Computed values

When G-phase Nb₆Co₁₆Ge₇ is calculated with DFT (r2SCAN), the volume is 12.7 Å^3/atom.
We ran r2SCAN+rVV10 on IrSeI (space group #12) and found that its volume is 25.3 Å^3/atom.
We ran DFT (r2SCAN) on MgPd₂Pt (space group #123) and found that its volume is 15.2 Å^3/atom.
We ran DFT (r2SCAN) on LaCu₂GaAl (space group #119) and found that its volume is 18.4 Å^3/atom.
We ran DFT (r2SCAN) on FeGa2SeS3 (space group P1) and found that its volume is 22.0 Å^3/atom.
When Rb₂Li₂PuO₆ (space group #166) is calculated with DFT (r2SCAN), the volume is 15.7 Å^3/atom.
When Na₃Tb₂DyS₆ (space group #12) is calculated with DFT (r2SCAN), the volume is 22.7 Å^3/atom.
When Cs₃TlAs₂ (space group #72) is calculated with r2SCAN+rVV10, the volume is 40.2 Å^3/atom.
When Cs₃Rb₂KF₆ (space group #12) is calculated with DFT (r2SCAN), the volume is 24.0 Å^3/atom.
We ran DFT (r2SCAN) on Pd12In3Sn (space group P4/mmm) and found that its volume is 16.0 Å^3/atom.
We ran DFT (r2SCAN) on NbV6Mo12 (space group P-1) and found that its volume is 14.9 Å^3/atom.
When CaV2(P2O7)2 (space group P-1) is calculated with r2SCAN+U, the volume is 12.1 Å^3/atom.
We ran DFT (r2SCAN) on La₈RhIr₃Au₃ (space group #166) and found that its volume is 29.6 Å^3/atom.
We ran r2SCAN+U on CaNiRuO6 (space group C2) and found that its volume is 11.9 Å^3/atom.
We ran DFT (r2SCAN) on LuY₃S₄ (space group #12) and found that its volume is 20.6 Å^3/atom.
We ran r2SCAN+rVV10 on BaHfSe₃ (space group #2) and found that its volume is 28.3 Å^3/atom.
We ran DFT (r2SCAN) on Mn₃Zn₅ (space group #65) and found that its volume is 14.1 Å^3/atom.
When TmNi₃Ga₂ (space group #191) is calculated with DFT (r2SCAN), the volume is 14.4 Å^3/atom.
When La₂Co₂Ge₂N (space group #12) is calculated with DFT (r2SCAN), the volume is 18.2 Å^3/atom.
We ran DFT (r2SCAN) on Ni₈AlP₂ (space group #71) and found that its volume is 10.9 Å^3/atom.
We ran DFT (r2SCAN) on NbGaSb (space group P4/nmm) and found that its volume is 19.3 Å^3/atom.
We ran DFT (r2SCAN) on Pd₄AgAu (space group #65) and found that its volume is 15.7 Å^3/atom.
When Tl₂CeF₆ (space group #71) is calculated with DFT (r2SCAN), the volume is 18.6 Å^3/atom.
We ran r2SCAN+U on RbCuPdF5 (space group Imma) and found that its volume is 15.5 Å^3/atom. As measured, RbCuPdF5 (Pnma) has a volume of 16.70 Å³/atom (diffraction).
We ran r2SCAN+rVV10 on Tl2AgTaS4 (space group P21/c) and found that its volume is 25.9 Å^3/atom. Measurements on Tl2AgTaS4 (P21/c) find a volume of 25.83 Å³/atom (diffraction).
When Sc₂Ti₂BiSb (space group #107) is calculated with DFT (r2SCAN), the volume is 21.9 Å^3/atom.
We ran r2SCAN+rVV10 on La₆As₂PSe₃ (space group #12) and found that its volume is 28.5 Å^3/atom.
When Ti6CrBi2 (space group P-62m) is calculated with DFT (r2SCAN), the volume is 18.8 Å^3/atom.
We ran DFT (r2SCAN) on MgAu₃ (space group #194) and found that its volume is 17.3 Å^3/atom. Measurements on MgAu3 (Cmcm) find a volume of 16.92 Å³/atom (diffraction).
We ran DFT (r2SCAN) on NaAmBO₃ (space group #12) and found that its volume is 12.2 Å^3/atom.
We ran r2SCAN+U on CuCoO₃ (space group #148) and found that its volume is 9.0 Å^3/atom.
When Pb₂MgNpO₈ (space group #65) is calculated with DFT (r2SCAN), the volume is 13.6 Å^3/atom.